Computed values

chalcopyrite silver gallium telluride; rev-vdW-DF2; atomic volume: 30.8 A^3/atom; vs measured: volume 29.51 Å³/atom (diffraction)
PtTe2 (P-3m1), -1% uniaxial strain along [11-20]; DFT-HSE06; wavenumber of the lowest-lying optical phonon at the Brillouin zone centre (negative if imaginary): 115.9 cm-1
ScZrW₄ (F-43m); DFT-HSE06; wavenumber of the lowest-lying optical phonon at the Brillouin zone centre (negative if imaginary): 140.6 cm-1
AlGa2P2Sb (Cm); TPSSh; calculated band gap: 1.40 eV
Ac2NSeI (C2/m); mBEEF (remark: doubtful: it includes the strain energy of another functional's geometry); ΔHf: -1.89 eV/atom
IrWO₄ (I4₁md); TPSS (remark: doubtful: a missing or small moment may come from starting with too little spin, or none); magnetic moment: 0.00 μ_B/atom
Li3ClI2 (Imm2); CAM-B3LYP; calculated band gap: 7.92 eV
Ga₂Al₅N₇ (R3m); DFT-r2SCAN (remark: doubtful); electron effective mass m*: 0.30 m_0
Zr₃Ti₃Si₂P (P-62m); DFT-HSE06; calculated band gap: 0.00 eV
Y₂GeSi₂ (Immm); DFT (LDA); N(E) within ~0.2 eV of EF: 0.311 states/eV per atom
In2GaNSb2 (P3m1), -1.5% biaxial strain in the (11-20) plane; DFT-PBEsol; calculated band gap: 0.00 eV
monoclinic Y2O3 (C2/m), +0.75% uniaxial strain along [100]; DFT-HSE06; wavenumber of the lowest-lying optical phonon at the Brillouin zone centre (negative if imaginary): 92.51 cm-1
Co₂Ni₃Ag (P4/mmm), -0.75% biaxial strain in the (001) plane; DFT-r2SCAN; N(E) within ~0.2 eV of EF: 0.814 states/eV per atom; spin polarization near EF: -67.98 %; highest spin moment of any atom: 2.057 μB; E_strained − E_unstrained: 1.028 meV atom⁻¹; mean in-plane stress σ∥ (positive = tensile): -1.796 GPa
TaCr (Pm-3m); DFT-r2SCAN; bulk modulus B: 235 GPa
Sn₄SSe₂Te (P2/m); DFT-HSE06; ΔHf: -0.32 eV/atom
YRuIr (Imma), +1.5% biaxial strain in the (001) plane; DFT-PBEsol; wavenumber of the lowest-lying optical phonon at the Brillouin zone centre (negative if imaginary): 57.37 cm-1
Hf2Zr3Cu (P4/mmm); DFT-PBEsol; bulk modulus B: 108 GPa
HgMgSe₂ (Pmc2₁), +3.6% biaxial strain in the (001) plane; r2SCAN0; calculated band gap: 2.27 eV
BaRaSe₂ (P4/mmm), 1 + 1 superlattice; DFT-r2SCAN; average ε∞: 4.677; n_avg (long-wavelength limit, mean over directions): 2.163; birefringence n∥ − n⊥ relative to the optic axis: 0.000
Ca₂Mg₄Te₅S (C2/m); DFT-PBEsol (remark: doubtful); average ε∞: 7.757; n_avg (long-wavelength limit, mean over directions): 2.785
Be3Zn2O5 (R3m); vdW-DF2; electron effective mass m*: 0.58 m_0
aluminum vanadate (F-43m); PET-OMat-S (machine-learned potential); vL (polycrystal): 8.471 km s⁻¹; transverse elastic wave velocity in the polycrystal: 3.734 km s⁻¹; θD^el: 449.2 K
Lu₂TaNbO₈ (P2); EV93 (remark: doubtful); electron effective mass m*: 4.08 m_0
Mg₂Y₃Li (P4/mmm); DFT-HSE06; atomic volume: 27.4 A^3/atom